- Hf2Se3S (Cm): PET-MAD-S 1.6+D3(BJ) (machine-learned potential) bulk modulus 33 GPa
- half-Heusler ZrCoSb, (110) facet, d_slab = 8.6 Å: r²SCAN average nearest-neighbor distance ⟨d_NN⟩ 2.509 Å, geometric slab thickness excluding atomic radii 6.757 Å, smallest interatomic separation 2.410 Å
- PbSnO2 (Imma): rev-vdW-DF2 calculated energy gap 0.61 eV
- AgGaSeTe (P3m1): PBE atomic volume 23.5 A^3/atom
- VNbSe4 (Cmmm), (100) facet, d_slab = 8.7 Å: MACE-MPA-0 (machine-learned potential) E_surf 0.18 J/m2
- M-yttrium tantalate (C2/c), (010) facet, d_slab = 5.5 Å: BLYP ionization potential (IP) 6.72 eV
- InGa3P4 (P3m1), (11-20) facet, d_slab = 9.9 Å: PBEsol (remark: doubtful: it includes the strain energy of another functional's geometry) E_surf 0.71 J/m2
- wurtzite zinc selenide, (10-10) facet, d_slab = 13.8 Å: PBEsol EA 4.05 eV; vs lab value: ZnSe (F-43m): electron affinity = 3.9 eV
- HfPtSi (Pnma), neutral Pt vacancy, 24-atom cell, from the pure elements: PBE formation energy E_f 2.91 eV
- PbSnS2 (Amm2), (010) facet, d_slab = 8.2 Å: PBEsol EA 4.20 eV
- tetragonal cesium superoxide: PBE atomic volume 24.0 A^3/atom; vs lab value: volume = 24.55 Å³/atom (diffraction)
- CaBe2Ge2 (Cmme): PBEsol unit cell dimension a 5.646 Å, b-axis length 5.655 Å, c-axis length 9.810 Å
- Ta2NbC2Si (I4mm): PBE atomic volume 14.2 A^3/atom
- Cd3Zn3S4Se2 (P3m1), neutral sulfur antisite on the selenium site (SSe) (next to 1 Cd and 3 Zn), 36-atom cell, μ_i = μ_i(pure element): PBE formation energy E_f -0.08 eV
- GaAl5 (C2/m), (100) surface, 6.0 Å film: r²SCAN calculated energy gap 0.00 eV
- Hf5TiCr2N8 (I4/mmm): SCAN density of states within about 0.4 eV of the Fermi energy 0.459 states/eV per atom, spin polarization near the Fermi level -2.95 %, maximum site-projected spin moment 1.061 μB
- 3R-indium monoselenide, sulfur dopant on a selenium site (SSe) (site 1 of 2), 1-in-14 replacement: PBE+D3(BJ) unit cell dimension a 4.026 Å, c-axis length 24.87 Å, average bond length at the dopant site (3 nearest neighbors) 2.550 Å, lattice volume change on a per-atom basis -0.708 %
- W (Im-3m), (111) surface, 5.5 Å film: r²SCAN E_surf 3.84 J/m2; vs lab value: W (Im-3m): mean surface energy = 2.9 J/m² (crystal-vapor)
- Cd3SSeTe (P3m1), (11-20) surface, 4.4 Å film: HSE06 EA 3.44 eV
- NaLaAg2Zn2 (Cm), (010) facet, d_slab = 7.0 Å: PET-OMAD-S (machine-learned potential) E_surf 0.80 J/m2
- WMo2 (Fmmm), (010) facet, d_slab = 8.9 Å: r²SCAN density of states within about 0.2 eV of the Fermi energy 0.840 states/eV per atom
- Cu2Zn (C2/m), (100) facet, d_slab = 11.8 Å: PBE electron work function 4.27 eV
- GaAl5N6 (Cm), carbon dopant on a nitrogen site (CN) (site 1 of 6), 8.33% C substitution: LDA net spin magnetisation per cell 1 μB, maximum site-projected spin moment 0.538 μB
- Mg2Zn2SnSiO8 (Imm2): rigid-ion Morse (force field) Voigt–Reuss–Hill shear modulus 52.41 GPa, VRH Young's modulus 140.9 GPa, highest Γ-point phonon frequency of the simulation cell 905.6 cm⁻¹, alloy formation enthalpy from the Imma parent compounds MgZnSiO4 and MgZnSnO4 28.93 meV atom⁻¹, ν_VRH 0.344, v_L (polycrystal) 6.591 km s⁻¹
- CrF2 (chromium(II) fluoride) (P2_1/c), (010) facet, d_slab = 6.9 Å: HSE06 magnetization M 1.33 μ_B/atom
- Co (cobalt) (Fm-3m), (111) facet, d_slab = 22.0 Å: PBE density of states within about 0.2 eV of the Fermi energy 1.054 states/eV per atom, spin polarization near the Fermi level -70.91 %, maximum site-projected spin moment 1.756 μB
- InAlPAs (R3m), mercury dopant on an indium site (HgIn), 1-in-7 replacement: PBEsol unit cell dimension a 4.076 Å, c-axis length 20.04 Å, average bond length at the dopant site (4 nearest neighbors) 2.545 Å, lattice volume change on a per-atom basis -0.154 %
- In3NPAs (Imm2): PBE calculated energy gap 0.00 eV
- GeCSi10 (Cm): PBE bulk modulus 93 GPa
- Ge5Si (I-4m2), (100) facet, H-capped slab of thickness 6.1 Å: PBE0@PBE ionization potential (IP) 5.37 eV
- Ru5Si3 (Pbam), neutral vacant silicon site (VSi) (13-fold site), in the silicon-rich limit, using a cell of 32 atoms: PBE formation energy E_f 3.52 eV
- FeB-type titanium monosilicide (Pnma), (100) facet, d_slab = 6.5 Å: PBEsol average nearest-neighbor distance ⟨d_NN⟩ 2.427 Å, geometric slab thickness excluding atomic radii 4.801 Å, smallest interatomic separation 2.363 Å